Formula	Symmetry	System	expt.	Functional	Remark	Result
Bi1 P1 Sb2 Sn2 Zn2	C2	-	-	vdW-DF3-opt1	-	calculated electronic band gap 0.00 eV
gamma′-TiCo3	-	Sb_Co center, 1 out of 24	-	PET-OMat-S (machine-learned potential)	-	ΔE_sub 0.13 eV
KNaPdS2	Cmc21	(010) surface, 16.5 Å film	-	DFT-PBEsol	-	surface energy σ 0.53 J/m²
In2 Mg6 Rh1	P31m	neutral Rh_In center, relative to the pure elements, supercell of 54 atoms	-	DFT-r2SCAN	-	E_form -0.28 eV
Co2 Mg1 Zr1	Fm-3m	neutral Co_Zr center, 32 atoms per supercell	-	DFT-PBEsol	-	density of states within about 0.4 eV of the Fermi energy 0.713 states/eV per atom; degree of spin polarisation around EF -9.41 %; cell spin magnetic moment 4.95 μ_B; maximum local spin moment 1.905 μ_B
magnesium aluminum oxide spinel	-	Cu_Mg center, 1 out of 8	-	SevenNet-l3i5 (machine-learned potential)	-	ΔE_sub 4.95 eV
Al1 Ir1 Pd1 Zr1(110) surface	F-43m	film thickness 4.5 Å	-	DFT-HSE06	-	density of states within about 0.2 eV of the Fermi energy 0.398 states/eV per atom
Sn8Si7C	P1	neutral Sn vacancy (site 2 of 8), 32-atom cell, from the pure elements	-	PET-OMat-S (machine-learned potential)	-	E_form 1.12 eV
Ca1 Pt2 Y1(110) surface	Fm-3m	film thickness 7.3 Å	-	TM	-	electron work function 3.27 eV
orthorhombic CsO4I(001) surface	Pnma	film thickness 7.2 Å	-	DFT-r2SCAN	-	conduction band minimum below the vacuum level 4.19 eV
YCuP	P63/mmc	-	-	DFT-HSE06	-	density of states within about 0.4 eV of the Fermi energy 0.372 states/eV per atom
TaMoS4	Pc	sheet, 1 layer	-	HSE06+D3(BJ)	doubtful: it includes the strain energy of another functional's geometry	ΔHf -1.01 eV atom⁻¹
C1 Ge6 Si1(010) surface	Cm	film thickness 9.4 Å	-	HISS	-	calculated electronic band gap 0.53 eV
calcium subnitride (Ca2N)	R-3m	-	a = 3.62 Å	DFT-r2SCAN	-	cell parameter a 3.592 Å; unit-cell parameter c 19.31 Å
Al3 Cu1 Ge2 Y3	P31m	-	-	DFT-r2SCAN	-	cell parameter a 7.012 Å; unit-cell parameter c 4.150 Å
Ga2 In5 P1 Sb6	R3m	Sn_In center (site 4 of 5), x_Sn = 20%	-	DFT-HSE06	doubtful: the moment doesn't fit the electron count, so bands are partly filled on this k-mesh	calculated highest occupied to lowest unoccupied eigenvalue gap 0.000 eV; cell spin magnetic moment 0.778 μ_B; maximum local spin moment 0.188 μ_B